Computed values

[AM05] ZrTa7Si8 (Amm2) (remark: doubtful: it includes the strain energy of another functional's geometry): formation energy = -0.39 eV atom⁻¹
[PBE0] InScN2 (P3m1), P3m1 order with 38% unlike pairs: calculated E_gap = 2.76 eV
[DFT-PBEsol] SnGeSi₆O₁₆ (C2, #5), (010) in-plane biaxial strain of +2%, no out-of-plane cell relaxation: average electron effective mass = 0.84 mₑ
[GW (G0W0@LDA)] HfZrO4 (P-4m2), at 3 GPa: calculated E_gap = 6.09 eV
[DFT-PBE] HfZr₂TiSi₄ (Pm, #6): a-axis lattice constant = 6.892 Å, unit-cell parameter b = 3.763 Å, cell parameter along the c axis = 10.45 Å, crystallographic density D_x = 6.386 g cm⁻³, average nearest-neighbor distance ⟨d_NN⟩ = 2.573 Å, angle between the a and c axes of the conventional cell = 90.47 degrees
[PET-OMat-S (machine-learned potential)] In₄P₃Sb (P3m1, #156): Voigt–Reuss–Hill shear modulus = 23.60 GPa, Hill-averaged Young's modulus = 61.07 GPa, elastic tensor component C11 = 79.48 GPa, elastic tensor component C12 = 36.06 GPa, elastic tensor component C13 = 28.57 GPa, elastic tensor component C33 = 99.42 GPa
[vdW-DF] Be (beryllium) (P6₃/mmc, #194) (remark: doubtful; without LO-TO splitting): highest Γ-point phonon frequency = 766 cm-1
[r²SCAN+D3(BJ)] 2H-tin disulfide, [112̄0]–[11̄00] shear strain: +3%: energy difference ΔE with respect to the unstrained lattice = 3.231 meV/atom, stress in shear = 1.509 GPa
[PET-OMat-S (machine-learned potential)] CrFePtNi (P4mm, #99): V/N = 12.6 Å³/atom
[DFT-PBE] TaVO₅ (Pm, #6): calculated E_gap = 0.83 eV
[DFT-PBEsol] CrCoBr₄ (Cmmm, #65) (remark: doubtful): average DOS within approximately ±0.2 eV of the Fermi level = 0.844 states/eV per atom
[hybrid DFT (HSE06)] CrPtS₄ (P2/m, #10), (100) plane strained biaxially by +2%: largest on-site spin moment = 2.823 Bohr magnetons
[DFT-PBE] In₂NiAg₂Cu₇ (Pmm2, #25) (remark: doubtful: it includes the strain energy of another functional's geometry): formation energy = 0.13 eV atom⁻¹
[MACE-MPA-0 (machine-learned potential)] ScYLu₂O₆ (R32, #155), at a pressure of 6 GPa: V/N = 13.2 Å³/atom
[MACE-MPA-0 (machine-learned potential)] TaTi₂N₃ (P6̄m2, #187): Voigt–Reuss–Hill shear modulus = 133.0 GPa, Hill-averaged Young's modulus = 349.8 GPa, elastic tensor component C11 = 608.9 GPa, elastic tensor component C12 = 203.9 GPa, elastic tensor component C13 = 125.4 GPa, elastic tensor component C33 = 704.2 GPa
[GW (G0W0@PBE)] ZrSSe (P3m1, #156): calculated E_gap = 1.11 eV; vs experiment: ZrSSe (alloy, P-3m1): band gap 1.32 eV (optical absorption)
[WC] Mn₄InAlB₄ (Cmmm, #65), spin polarization neglected: average DOS within approximately ±0.4 eV of the Fermi level = 0.695 states/eV per atom
[MS2] LaYLu2O6 (P4/mmm) (remark: doubtful: it includes the strain energy of another functional's geometry): formation energy = -3.11 eV atom⁻¹
[SCAN] Pb₂TiCrO₆ (P4/mmm, #123): average DOS within approximately ±0.2 eV of the Fermi level = 0.295 states/eV per atom, spin polarization near the Fermi level = 99.76 %, largest on-site spin moment = 2.168 Bohr magnetons
[DFT (LDA)] MnFe₂Ni (P4mm, #99) (remark: doubtful): calculated E_gap = 0.00 eV
[DFT-PBEsol] InGaN₂ (P3m1, #156): elastic tensor component C33 = 308.5 GPa, elastic tensor component C44 = 59.81 GPa
[PET-OMat-S (machine-learned potential)] Ge₇Si₃ (R3m, #160), +4.5% strain along [0001], no Poisson relaxation: energy difference ΔE with respect to the unstrained lattice = 19.21 meV/atom, tension-positive uniaxial stress = 5.759 GPa
[SevenNet-l3i5 (machine-learned potential)] ThNi₂Ge₂ (I4/mmm, #139), (001) plane strained biaxially by +0.75%: lowest zone-center optical phonon frequency (negative if imaginary) = -54.35 cm-1
[DFT (r2SCAN)] MoW₃Se₈, freestanding sheet: calculated E_gap = 1.59 eV